Calculated properties

When CoTeMoO6 in P21212 is calculated with r2SCAN (remark: not the ground state; doubtful: it includes the strain energy of another functional's geometry), the E_form is -1.56 eV/atom. When Cu2CdSiTe4 in Aem2 is calculated with r2SCAN, the E_form is -0.21 eV/atom. In experiments on RuGa2 (Fddd), the formation enthalpy is -123 kJ/mol (powder, high-temperature direct synthesis calorimetry). We ran PET-MAD-S 1.6 (machine-learned potential) on RuGa2 in P4/mmm and found that its E_form is -0.35 eV/atom. We ran rMS-RPBEl on CaAuAl in Pnma (remark: doubtful: it includes the strain energy of another functional's geometry) and found that its E_form is -0.71 eV/atom. When MgHgSe2 in R3m is calculated with PET-MAD-S 1.6 (machine-learned potential), the E_form is -0.85 eV/atom. When HfZr2MoN4 in C2 is calculated with PBEsol, the E_form is -1.51 eV/atom. Measurements on PtS (P42/mmc) find a formation enthalpy of -81.671 kJ/mol (298 K). When PtS in Fm-3m is calculated with SOGGA, the E_form is -0.05 eV/atom. We ran r2SCAN+rVV10 on PbAg2C2O6 in P-3 and found that its E_form is -1.10 eV/atom. We ran HSE06 on Cs4HClBr2 in P2/m (remark: doubtful: it includes the strain energy of another functional's geometry) and found that its E_form is -1.53 eV/atom. When PdNi2CuIn2 in Cmmm is calculated with PBEsol, the E_form is -0.01 eV/atom. We ran SevenNet-0 (machine-learned potential) on SrHgIn3 in I4mm and found that its E_form is -0.33 eV/atom. We ran PET-OMat-S+D3(BJ) (machine-learned potential) on Hf3SnS7Se in P3m1 and found that its E_form is -1.37 eV/atom.